VIrSi [Pnma, orthorhombic] by DFT (PBE) -> V/N 13.9 Å³/atom
Y$_{6}$ScAlN$_{8}$ [C2/m, monoclinic], -3% uniaxial strain along [001] by DFT (PBEsol) -> V/N 13.0 Å³/atom
TlSe-type InTe by DFT (PBE) -> V/N 33.5 Å³/atom [measured: InTe (Fm-3m): volume = 29.22 Å³/atom (diffraction)]
HfPtSi$_{2}$ [Pmn2$_{1}$, orthorhombic] by DFT (PBE) -> V/N 15.7 Å³/atom
Cd$_{3}$SeTe$_{2}$ [C2, monoclinic], -1.5% biaxial strain in the (001) plane by bond-order (force field) (remark: doubtful: it relaxed to a cell whose proportions differ from the given one's by over 8%) -> V/N 27.7 Å³/atom
Cd$_{2}$HgSeTe$_{2}$ [P3m1, trigonal], +0.75% biaxial strain in the (0001) plane by Stillinger-Weber (force field) -> V/N 32.2 Å³/atom
SrMg$_{2}$CdH$_{8}$ [P$\bar{3}$m1, trigonal] by DFT (PBE) (remark: doubtful) -> V/N 12.4 Å³/atom
zircon (ZrSiO$_{4}$), -1.5% biaxial strain in the (100) plane by PET-OMAD-S+D3(BJ) (machine-learned potential) -> V/N 10.5 Å³/atom [measured: unstrained ZrSiO4 (I41/amd): volume = 10.91 Å³/atom (diffraction)]